{"formula": "BiSbNb2O8", "sg": "Cm", "case": "2 + 2 superlattice", "xc": "r²SCAN", "photon energy at which the absorption coefficient reaches 10 μm⁻¹ [eV]": 3.610, "spectral reflectance at 589 nm [%]": 19.85, "RI at 589 nm": 2.607, "Im(ñ) at 589 nm": 0.000, "RI at 193 nm": 2.023, "Im(ñ) at 193 nm": 1.679}
{"formula": "Fe2CoAl2Ga2", "sg": "#69", "case": "(1,1) superlattice", "xc": "PET-OMat-S (machine-learned potential)", "Debye temperature from elastic wave velocities [K]": 529.1}
{"formula": "In3AsSb2", "sg": "#22", "xc": "SOGGA", "calculated energy gap [eV]": 0.00}
{"formula": "Ta8MnFeP2", "sg": "#89", "case": "(1,1) superlattice", "xc": "r²SCAN", "net magnetization [μB per atom]": 0.19}
{"formula": "SnAt2", "case": "sheet", "xc": "rVV10", "electron affinity [eV]": 4.08}
{"formula": "ScInNb2O8", "sg": "#4", "case": "(2,2) superlattice", "xc": "HSE", "calculated energy gap [eV]": 4.00}
{"formula": "PuSn2", "sg": "P6/mmm", "xc": "PBEsol+SOC", "net magnetization [μB per atom]": 1.79}
{"formula": "Zr3AlB", "sg": "#221", "xc": "PET-OMat-S (machine-learned potential)", "heat of formation [eV per atom]": -0.37}
{"formula": "HfSnPb", "sg": "C2/m", "case": "2 + 2 superlattice", "xc": "r²SCAN", "heat of formation [eV per atom]": -0.05}
{"formula": "FeCoC", "sg": "P2/m", "case": "1 + 1 superlattice", "xc": "r²SCAN", "calculated energy gap [eV]": 0.00}
{"formula": "NaAgCdS2", "sg": "#156", "xc": "TPSS", "mean atomic volume [Å^3/atom]": 22.1}
{"formula": "MnCdSe2", "sg": "#164", "case": "(1,1) superlattice", "xc": "r²SCAN", "max. atomic spin moment ms [Bohr magnetons]": 4.342}
{"formula": "MnAl2Ge", "sg": "#194", "xc": "EV93", "N(E) within ~0.4 eV of EF [states/eV per atom]": 0.555}
{"formula": "PdPtSe4", "sg": "#14", "case": "(1,1) superlattice", "xc": "GGA-PBEsol", "N(E) within ~0.4 eV of EF [states/eV per atom]": 0.578}
{"formula": "Nb2NiRu", "sg": "Pmma", "case": "2 + 2 superlattice", "xc": "r²SCAN", "average distance from Ni to its 14 nearest neighbors [Å]": 2.869}
{"formula": "ScInN2", "sg": "Pmn21", "case": "2 + 2 superlattice", "xc": "GGA-PBEsol", "bulk modulus B [GPa]": 141}
{"formula": "germanium arsenide", "sg": "#107", "xc": "r²SCAN", "density [g/cm^3]": 6.013, "mean distance to the closest neighbouring atom [Å]": 2.493, "cell length a [Å]": 3.692, "cell length c [Å]": 5.979, "average distance from As to its 5 nearest neighbors [Å]": 2.624, "measured": "density 6.1 g/cm³ (tetragonal high-pressure phase (distorted NaCl), quenched, X-ray density), a = 3.715, c = 5.832 Å (powder, X-ray diffraction)"}
{"formula": "Ti2Co3Ir3", "sg": "#166", "case": "(2,2) superlattice", "xc": "GGA-PBEsol", "mean atomic volume [Å^3/atom]": 12.8}
{"formula": "MnFe3PdNi", "sg": "#6", "xc": "r²SCAN", "net magnetization [μB per atom]": 2.15}
{"formula": "ordered SnMo0.5W0.5O4", "sg": "#44", "case": "(1,1) superlattice", "xc": "GGA-PBEsol", "net magnetization [μB per atom]": 0.23}
{"formula": "ordered CoNiSn0.5Si0.5", "sg": "#26", "case": "(1,1) superlattice", "xc": "MS1", "remark": "doubtful: the average over energy may be far from the value at the Fermi level itself, and can even change the other way", "N(E) within ~0.4 eV of EF [states/eV per atom]": 0.375}
{"formula": "YNi2SiGe", "sg": "#28", "case": "(2,2) superlattice", "xc": "r²SCAN+rVV10", "N(E) within ~0.4 eV of EF [states/eV per atom]": 0.494}
{"formula": "Sr2Ag2Bi2Se3S3", "sg": "Pm", "case": "1 + 1 superlattice", "xc": "GGA-PBEsol", "electron band mass [m0]": 0.28}
{"formula": "BaMg2AuCd", "sg": "#107", "xc": "r²SCAN", "mean atomic volume [Å^3/atom]": 27.2}
{"formula": "ordered Pt2AgIn0.5Ga0.5", "sg": "#123", "case": "(1,1) superlattice", "xc": "r²SCAN", "N(E) within ~0.4 eV of EF [states/eV per atom]": 0.255}
{"formula": "PtNiGe", "sg": "#129", "xc": "LAK", "remark": "doubtful: it includes the strain energy of another functional's geometry", "heat of formation [eV per atom]": -0.32}
{"formula": "Pd2AlSn", "sg": "#26", "case": "(1,1) superlattice", "xc": "MACE-MPA-0 (machine-learned potential)", "Debye temperature from elastic wave velocities [K]": 252.4}
{"formula": "MgFePdPt", "sg": "#47", "case": "(1,1) superlattice", "xc": "GGA-PBEsol", "heat of formation [eV per atom]": -0.38}
{"formula": "tricopper silicide", "sg": "#59", "xc": "PET-MAD-S 1.6 (machine-learned potential)", "heat of formation [eV per atom]": -0.08, "measured": "Cu3Si (phase not stated): formation enthalpy -13.6 kJ/mol, or -0.0352 eV/atom"}
{"formula": "ordered Zn0.5Cd0.5As2", "sg": "#17", "case": "(2,2) superlattice", "xc": "GGA-PBEsol", "heat of formation [eV per atom]": -0.04}
{"formula": "TiCo2P2", "sg": "#164", "xc": "PBEsol+DMFT", "calculated energy gap [eV]": 0.00}
{"formula": "BaCa2Zn2In2", "sg": "#166", "xc": "PET-MAD-S 1.6 (machine-learned potential)", "single-crystal elastic constant C44 [GPa]": 17.84, "ν_VRH": 0.235, "polycrystalline P-wave velocity [km s⁻¹]": 3.601, "polycrystalline shear wave velocity [km s⁻¹]": 2.119, "Debye temperature from elastic wave velocities [K]": 225.2}